DFT results

Hf3TiIn (No. 44), uniaxial [100] strain of +2% by PBEsol (remark: without LO-TO splitting) → highest phonon wavenumber at q = 0 (without LO–TO splitting) 218 cm^-1
B20 PtAl, (111)-plane biaxial strain: +0.8% by CHGNet 0.3.0 (machine-learned potential) (remark: without LO-TO splitting) → highest phonon wavenumber at q = 0 (without LO–TO splitting) 277 cm^-1
ZrTeHBr (No. 160), cell parameters taken from ZrTeHI by r2SCAN+D3(BJ) (remark: without LO-TO splitting) → highest phonon wavenumber at q = 0 (without LO–TO splitting) 934 cm^-1
NiSnIn (No. 74) by PBEsol (remark: without LO-TO splitting) → highest phonon wavenumber at q = 0 (without LO–TO splitting) 217 cm^-1
Cs2KCo3Se6 (No. 12), (100)-plane biaxial strain: +1.2% by PBEsol (remark: without LO-TO splitting) → highest phonon wavenumber at q = 0 (without LO–TO splitting) 266 cm^-1
BS (P-3m1), on the lattice of BSe by r2SCAN+D3(BJ) (remark: without LO-TO splitting) → highest phonon wavenumber at q = 0 (without LO–TO splitting) 1030 cm^-1; vs experiment: unstrained BS (rhombohedral layered r-BS, R-3m): highest zone-centre phonon 1041 cm⁻¹ (powder, Raman scattering)
NaAsS2 (No. 15) by PBEsol (remark: without LO-TO splitting) → highest phonon wavenumber at q = 0 (without LO–TO splitting) 353 cm^-1
NbOClBr2 (No. 5), uniaxial ε_[100] = -2.4%, ε_⊥ = 0 by HSE06+D3(BJ) (remark: without LO-TO splitting) → highest phonon wavenumber at q = 0 (without LO–TO splitting) 698 cm^-1